First-principles data

[MACE-MPA-0+D3(BJ) (machine-learned potential)] SO2 (space group Aea2): atomic volume = 19.4 A^3/atom [measured: volume = 18.45 Å³/atom (143 K, diffraction)]
[r2SCAN meta-GGA] Y2MnNi4Sb3 (space group P-4m2): N(E) within ~0.2 eV of E_F = 0.522 states/eV per atom, spin polarization ratio near the Fermi energy = 6.63 %, largest atomic spin magnetic moment = 3.920 Bohr magnetons
[r2SCAN meta-GGA] NbReS3Se (space group P3m1): net spin moment = 0.16 μ_B/atom
[LDA (VWN)] HoFe3Cu2 (space group P6/mmm): net spin moment = 0.95 μ_B/atom